Experiment gives AuCl (I41/amd) a density of 7.8 g/cm³ (293 K, pycnometry).
Q: What does GGA-PBE give for hexagonal AuCl (space group P6₃/mmc, No. 194)?
A: The volumetric mass density is 6.269 g/cm³, the ⟨dNN⟩ is 2.479 Å and the average Au-site bond length (4 nearest neighbors) is 2.823 Å.

Q: What does r2SCAN+rVV10 give for rhombohedral SnGe₂Sb₂Se₆ (space group R3m, No. 160)?
A: The volumetric mass density is 5.721 g/cm³, the ⟨dNN⟩ is 2.737 Å, the lattice parameter a is 3.971 Å, the c-axis length is 62.58 Å and the first-shell ⟨d⟩ at the Se site is 2.835 Å.

In the lab, Ni (Fm-3m) shows a density of 8.9 g/cm³ (fibre) and a = 3.517 Å (fcc).
Q: What does GGA-PBE give for Ni (space group Fm-3m)?
A: The volumetric mass density is 8.957 g/cm³, the ⟨dNN⟩ is 2.487 Å, the lattice parameter a is 3.518 Å and the average Ni-site bond length (10 nearest neighbors) is 2.487 Å.

Task: estimate the GGA-PBE result for AgSn (space group Pmmn).
Answer: volumetric mass density 8.350 g/cm³, ⟨dNN⟩ 2.998 Å, lattice parameter a 3.239 Å, cell length b 4.053 Å, c-axis length 6.863 Å and average Sn-site bond length (12 nearest neighbors) 3.263 Å

Q: What does GGA-PBE give for trigonal Li₂CaMgP₂O₈ (space group P3̄, No. 147)?
A: The volumetric mass density is 2.976 g/cm³, the ⟨dNN⟩ is 1.716 Å, the lattice parameter a is 5.013 Å, the c-axis length is 6.876 Å and the average Ca-site bond length (12 nearest neighbors) is 2.779 Å.

Task: estimate the GGA-PBEsol result for Ta3TiC4 (space group Pm-3m).
Answer: volumetric mass density 12.39 g/cm³, ⟨dNN⟩ 2.204 Å, lattice parameter a 4.408 Å and average Ti-site bond length (6 nearest neighbors) 2.204 Å

Task: estimate the GGA-PBEsol result for KGdCo2O6 (space group P4/mmm).
Answer: volumetric mass density 6.500 g/cm³, ⟨dNN⟩ 2.006 Å, lattice parameter a 5.393 Å, c-axis length 3.603 Å and average Gd-site bond length (12 nearest neighbors) 2.559 Å

Q: What does PBE+D3(BJ) give for monoclinic SnTaSe₂Te₂ (space group Cm, No. 8)?
A: The volumetric mass density is 7.692 g/cm³, the ⟨dNN⟩ is 2.712 Å, the lattice parameter a is 25.93 Å, the cell length b is 3.631 Å, the c-axis length is 6.656 Å and the conventional-cell β is 100.8 deg.

Q: What does GGA-PBE give for ZrGe2SiO8 (space group P2/m)?
A: The volumetric mass density is 5.289 g/cm³, the ⟨dNN⟩ is 1.872 Å, the lattice parameter a is 5.879 Å, the cell length b is 6.436 Å, the c-axis length is 7.144 Å and the conventional-cell β is 114.3 deg.

Task: estimate the GGA-PBE result for monoclinic Pd₇Cu₃ (space group C2, No. 5).
Answer: volumetric mass density 10.70 g/cm³, ⟨dNN⟩ 2.682 Å, lattice parameter a 9.387 Å, cell length b 4.742 Å, c-axis length 7.054 Å and conventional-cell β 112.3 deg

Q: What does GGA-PBEsol give for monoclinic Mo₂F₅ (space group C2/c, No. 15) (remark: not the ground state)?
A: The volumetric mass density is 4.371 g/cm³, the ⟨dNN⟩ is 2.049 Å, the lattice parameter a is 8.685 Å, the cell length b is 7.787 Å, the c-axis length is 7.651 Å and the conventional-cell β is 122.6 deg.

Q: What does rev-vdW-DF2 give for trigonal Hf₂Sn₂PtS₁₀ (space group P3m1, No. 156)?
A: The volumetric mass density is 5.638 g/cm³, the ⟨dNN⟩ is 2.534 Å, the lattice parameter a is 3.634 Å, the c-axis length is 28.59 Å and the average S-site bond length (3 nearest neighbors) is 2.534 Å.

In experiments on LiNbO3 (R3c), the density is 4.644 g/cm³ (single crystal, congruent composition).
Q: What does GGA-PBEsol give for orthorhombic LiNbO₃ (space group Amm2, No. 38)?
A: The volumetric mass density is 4.003 g/cm³, the ⟨dNN⟩ is 1.874 Å, the lattice parameter a is 3.857 Å, the cell length b is 5.482 Å, the c-axis length is 5.801 Å and the average Li-site bond length (12 nearest neighbors) is 2.781 Å.

In the lab, SrAl2Si2 (P-3m1) shows a = 4.19, c = 7.429 Å (trigonal CaAl2Si2-type, powder XRD).
Task: estimate the GGA-PBEsol result for SrAl2Si2 (space group P-3m1).
Answer: volumetric mass density 2.964 g/cm³, ⟨dNN⟩ 2.644 Å, lattice parameter a 4.178 Å, c-axis length 7.331 Å and average Sr-site bond length (6 nearest neighbors) 3.138 Å

Task: estimate the GGA-PBEsol result for cubic Ti₃Fe₅ (space group Im3̄m, No. 229) (-1% biaxial strain in the (001) plane).
Answer: volumetric mass density 7.377 g/cm³, ⟨dNN⟩ 2.491 Å, min. Fe–1NN distance 2.491 Å, longest Fe–X distance (X = first-shell neighbor) 2.491 Å and (001) out-of-plane strain 0.807 %

Q: What does GGA-PBE give for monoclinic ZrGeSiS₆ (space group P2, No. 3)?
A: The volumetric mass density is 2.134 g/cm³, the ⟨dNN⟩ is 2.199 Å, the lattice parameter a is 6.536 Å, the cell length b is 7.519 Å, the c-axis length is 6.847 Å and the conventional-cell β is 117.3 deg.

Q: What does PBE+D3(BJ) give for GePtS2Se2 (space group P3m1)?
A: The volumetric mass density is 6.747 g/cm³, the ⟨dNN⟩ is 2.469 Å, the lattice parameter a is 3.591 Å, the c-axis length is 21.59 Å and the average Ge-site bond length (6 nearest neighbors) is 2.518 Å.

Q: What does PBE+D3(BJ) give for SbPN2Cl4 (space group Cm)?
A: The volumetric mass density is 2.714 g/cm³, the ⟨dNN⟩ is 1.928 Å, the lattice parameter a is 6.632 Å, the cell length b is 11.41 Å, the c-axis length is 5.213 Å and the conventional-cell β is 90.79 deg.

Task: estimate the GGA-PBEsol result for rhombohedral Zn₂Hg₆SeSTe₆ (space group R3m, No. 160).
Answer: volumetric mass density 7.425 g/cm³, ⟨dNN⟩ 2.595 Å, lattice parameter a 8.885 Å, c-axis length 21.70 Å and average Zn-site bond length (4 nearest neighbors) 2.590 Å

Task: estimate the GGA-PBEsol result for rhombohedral Li₈HfO₆ (space group R3̄, No. 148).
Answer: volumetric mass density 4.181 g/cm³, ⟨dNN⟩ 1.926 Å, lattice parameter a 5.441 Å, c-axis length 15.33 Å and average Hf-site bond length (6 nearest neighbors) 2.093 Å

Q: What does GGA-PBEsol give for cubic Fe₄Co₃Mn (space group Im3̄m, No. 229)?
A: The volumetric mass density is 8.589 g/cm³, the ⟨dNN⟩ is 2.427 Å, the lattice parameter a is 5.604 Å and the average Mn-site bond length (8 nearest neighbors) is 2.427 Å.

Task: estimate the GGA-PBE result for tetragonal TiNb₃Ru₈ (space group P4̄m2, No. 115).
Answer: volumetric mass density 10.10 g/cm³, ⟨dNN⟩ 2.688 Å, lattice parameter a 5.093 Å, c-axis length 7.195 Å and average Ru-site bond length (6 nearest neighbors) 2.546 Å

Task: estimate the r²SCAN result for cubic ordered Hf₀.₇₅Ti₀.₂₅N (space group Pm3̄m, No. 221) (-1.5% biaxial strain in the (001) plane).
Answer: volumetric mass density 12.25 g/cm³, ⟨dNN⟩ 2.196 Å, min. Hf–1NN distance 2.196 Å, longest Hf–X distance (X = first-shell neighbor) 2.245 Å and (001) out-of-plane strain 0.692 %

Q: What does r²SCAN give for monoclinic LaZrAl₈ (space group C2/m, No. 12)?
A: The volumetric mass density is 3.778 g/cm³, the ⟨dNN⟩ is 2.668 Å, the lattice parameter a is 12.06 Å, the cell length b is 4.462 Å, the c-axis length is 7.782 Å and the conventional-cell β is 110.6 deg.

Q: What does GGA-PBEsol give for rhombohedral ordered InSb₀.₈As₀.₂ (space group R3m, No. 160)?
A: The volumetric mass density is 5.656 g/cm³, the ⟨dNN⟩ is 2.765 Å, the lattice parameter a is 4.553 Å, the c-axis length is 55.73 Å and the average In-site bond length (4 nearest neighbors) is 2.789 Å.

Q: What does GGA-PBEsol give for trigonal Ga₃NPAs (space group P3m1, No. 156)?
A: The volumetric mass density is 5.087 g/cm³, the ⟨dNN⟩ is 2.170 Å, the lattice parameter a is 3.688 Å, the c-axis length is 9.119 Å and the first-shell ⟨d⟩ at the Ga site is 2.241 Å.

In experiments on MgPd (Pm-3m), a = 3.16 Å (diffraction).
Q: What does GGA-PBE give for CsCl-type MgPd (space group Pm3̄m, No. 221)?
A: The volumetric mass density is 6.697 g/cm³, the ⟨dNN⟩ is 2.761 Å, the lattice parameter a is 3.188 Å and the average Pd-site bond length (8 nearest neighbors) is 2.761 Å.

Q: What does rev-vdW-DF2 give for PbSnCO (space group R3m)?
A: The volumetric mass density is 7.660 g/cm³, the ⟨dNN⟩ is 2.228 Å, the lattice parameter a is 3.667 Å, the c-axis length is 19.77 Å and the average O-site bond length (4 nearest neighbors) is 2.333 Å.

Measurements on ScN (cubic, Fm-3m) find a density of 4.21 g/cm³ (theoretical density).
Q: What does GGA-PBE give for h-ScN (space group P6₃/mmc, No. 194)?
A: The volumetric mass density is 3.620 g/cm³, the ⟨dNN⟩ is 2.151 Å, the lattice parameter a is 3.725 Å, the c-axis length is 4.501 Å and the average Sc-site bond length (4 nearest neighbors) is 2.176 Å.

Q: What does GGA-PBE give for hexagonal Sr₂Cu₅Cd₅ (space group P6̄m2, No. 187)?
A: The volumetric mass density is 6.888 g/cm³, the ⟨dNN⟩ is 2.748 Å, the lattice parameter a is 5.866 Å, the c-axis length is 8.536 Å and the first-shell ⟨d⟩ at the Cu site is 2.720 Å.

Task: estimate the r²SCAN result for tetragonal Au₄NF (space group I4̄m2, No. 119).
Answer: volumetric mass density 13.43 g/cm³, ⟨dNN⟩ 2.179 Å, lattice parameter a 7.100 Å, c-axis length 4.027 Å and average F-site bond length (4 nearest neighbors) 2.565 Å

Task: estimate the GGA-PBE result for LuYAl2O6 (space group P4/mmm).
Answer: volumetric mass density 6.769 g/cm³, ⟨dNN⟩ 2.002 Å, lattice parameter a 3.703 Å, c-axis length 7.405 Å and average Lu-site bond length (12 nearest neighbors) 2.613 Å